We ran G0W0 and the Wannier-Mott model, for the lowest exciton, which may be dark or indirect on K2PdSe10 in Pbam (structure from r2SCAN with the rVV10 vdW correction) (remark: with the binding by the Wannier–Mott model) and found that its computed optical band gap is 1.65 eV.
We ran G0W0 and the Bethe-Salpeter equation, for the lowest exciton, which may be dark or indirect on rock-salt calcium selenide in Fm-3m (structure from r2SCAN with the rVV10 vdW correction) (remark: estimated for the indirect exciton, with the direct one at 4.77 eV) and found that its computed optical band gap is 3.74 eV. In experiments on it, the band gap is 3.85 eV (NaCl type, single crystal, 2 K, indirect, X conduction band to Gamma valence band).
We ran r²SCAN with spin-orbit coupling, by independent particles and with the shift to HSE06's gap, where absorption reaches 1 per μm on stibnite antimony trisulfide in Pnma (structure from r2SCAN with the rVV10 vdW correction) (remark: by direct transitions alone, 0.11 eV above the indirect gap) and found that its computed optical band gap is 1.87 eV. Experimentally, it has a band gap of 1.7 eV (orthorhombic stibnite, single crystal, optical absorption).
When RbAuI3 in C2/m (structure from r2SCAN with the rVV10 vdW correction) is calculated with G0W0 and the Wannier-Mott model, for the lowest exciton, which may be dark or indirect (remark: with the binding by the Wannier–Mott model), the computed optical band gap is 1.00 eV. Measurements on it find a band gap of 1.11 eV (distorted double perovskite, monoclinic, powder absorption spectroscopy).